First-principles data

Formula  Symmetry  Case  Functional  Remark  Highest phonon wavenumber at q = 0 (without LO–TO splitting) [cm-1]  experimental value
InBi  P4/nmm, tetragonal  shear strain of +2.25% between the [100] and [001] directions  HSEsol  without LO-TO splitting  132  -
HfZrTi2Ni4Ge4  Pm  +2.25% shear strain between [010] and [001]  r2SCAN  without LO-TO splitting  294  -
MgCuTe2  Amm2, orthorhombic  -  PBEsol  without LO-TO splitting  258  -
Ga2AlNAs2  I-4m2, tetragonal  at p = 10 GPa  PBEsol  without LO-TO splitting  498  -
3R-MoS2  R3m, rhombohedral  +3% strain along [11-20], no Poisson relaxation  SevenNet-0+D3(BJ) (machine-learned potential)  without LO-TO splitting  424  unstrained MoS2 (P63/mmc): highest zone-centre phonon 470 cm⁻¹ (300 K, infrared reflectivity)
ordered Ba0.75Ca0.25Te  Cmmm, orthorhombic  biaxial ε_∥ = +1%, (001) plane  r2SCAN  without LO-TO splitting  152  -
PtCu  Pm-3m, cubic  -  PET-OMat-S (machine-learned potential)  without LO-TO splitting  202  -
Y3PdZn2  P4/mmm, tetragonal  -  HISS  without LO-TO splitting  171  -
YInSc2Al2N6  Cm, monoclinic  shear strain of +3% between the [001] and [010] directions  PBEsol  without LO-TO splitting  666  -
chalcopyrite AgInS2  I-42d  -1% uniaxial strain along [100]  r2SCAN  without LO-TO splitting  324  -
ZrPt  Pmma  on the lattice of TiPt  PBEsol  without LO-TO splitting  269  -
SnTe2  P21/c  -  r²SCAN+D3(BJ)  without LO-TO splitting  199  -